First-principles data

[GW (G0W0 from LDA)] KSr2AsI2 (P-6m2): calculated E_gap = 1.59 eV
[PBEsol+D3(BJ)] beta-gallium monosulfide, +0.75% [1-100] uniaxial strain: calculated E_gap = 1.40 eV [measured: unstrained GaS (P63/mmc): band gap 2.5 eV]
[HSE06@PBE] Cd3S4Zn (P3m1), (0001)-plane biaxial strain: -1.2%: calculated E_gap = 2.32 eV
[AM05] Hg5S3SeTe (Imm2): calculated E_gap = 0.00 eV
[PBE0@PBE] AsCa4NaO3 (P-6m2): calculated E_gap = 2.31 eV
[GW (G0W0 from PBE)] SSe3W2 (P2/m), (001)-plane biaxial strain: +2%: calculated E_gap = 1.09 eV
[DFT (PBE)] PtNiSi2 (Pmn21), +1.6% biaxial strain in the (100) plane, other dimensions held: calculated E_gap = 0.00 eV
[HSE06 hybrid DFT] PbS2Zn (P-6m2): calculated E_gap = 0.71 eV
[DFT-LDA] h-BN (P63/mmc), +2.4% biaxial strain in the (0001) plane, other dimensions held: calculated E_gap = 3.21 eV [measured: unstrained BN (hexagonal, P63/mmc): band gap 6.4 eV (approximate)]
[rev-vdW-DF2] AlB2Ga3N6 (Cm): calculated E_gap = 2.04 eV
[PW91] BP, sheet: calculated E_gap = 0.90 eV
[HSE06@PBE] Ge6Si5Sn (Pm), -1.6% [100] uniaxial strain: calculated E_gap = 0.69 eV
[HSEsol] B2GaN3 (P-6m2): calculated E_gap = 0.00 eV
[RPBE] AlN2Sc (R-3m): calculated E_gap = 0.55 eV
[DFT (PBE)] AgF2HLi2 (P-3m1), (0001)-plane biaxial strain: +3% (remark: doubtful: the gap is so narrow that the bands may be crossed or inverted): calculated E_gap = 0.10 eV
[PBE+U] neodymium monoselenide (Fm-3m), with the lattice vectors of NdTe: calculated E_gap = 0.00 eV [measured: unstrained NdSe (NaCl type, Fm-3m): band gap 0 eV (metallic, no gap)]
[r2SCAN meta-GGA] HMoTi (Cm), -3% [001] uniaxial strain: calculated E_gap = 0.00 eV
[HSE06@PBE] stannous selenide, 2D sheet, ε_biax = -2% in plane: calculated E_gap = 1.06 eV
[r2SCAN meta-GGA] N2SrTi (P4/nmm), at p = 10 GPa: calculated E_gap = 1.07 eV [measured: N2SrTi (P4/nmm) at ambient pressure: band gap 1.63 eV (polycrystal, optical absorption edge)]
[DFT (PBEsol)] CdSnSb2 (R3m), -0.75% uniaxial strain along [1-100]: calculated E_gap = 0.00 eV
[DFT-LDA] Nb3TaO8 (Cmmm), on the lattice of Nb3VO8: calculated E_gap = 0.00 eV
[DFT (PBE)] H4Na2NiO10Se2 (P-1), biaxially strained by +2% in the (100) plane, cell otherwise fixed: calculated E_gap = 1.44 eV
[HSE06@PBE] GaAl2As3 (I-4m2): calculated E_gap = 2.02 eV
[r2SCAN meta-GGA] C3Nb3Ta (R3m), (0001)-plane biaxial strain: +0.5%: calculated E_gap = 0.00 eV
[DFT-LDA] KScAg4O4 (I-4m2): calculated E_gap = 1.04 eV
[revPBE+D3(BJ)] Ge2Sn3SiN8 (Pm), +1.5% biaxial strain in the (100) plane: calculated E_gap = 1.06 eV
[HSE03] Ge7Sn5 (Cm): calculated E_gap = 0.00 eV
[DFT (PBE)] KSn4P3O12 (R3c), +2.4% biaxial strain in the (0001) plane (remark: doubtful: the cells may differ in a second way, such as a distortion that only some of them made, so their differences needn't come from the stated change): calculated E_gap = 3.87 eV
[DFT (PBEsol)] TlGaAlSb3 (P3m1): calculated E_gap = 0.00 eV
[DFT (PBEsol)] AsNi2P (P-6m2): calculated E_gap = 0.00 eV
[revPBE] CdCo3N (Pm-3m): calculated E_gap = 0.00 eV
[HSE06 hybrid DFT] Ba2O6TiZr (P4/mmm), +1.6% [001] uniaxial strain: calculated E_gap = 3.62 eV [measured: unstrained Ba2O6TiZr (alloy, Pm-3m): band gap 3.3 eV (diffuse reflectance)]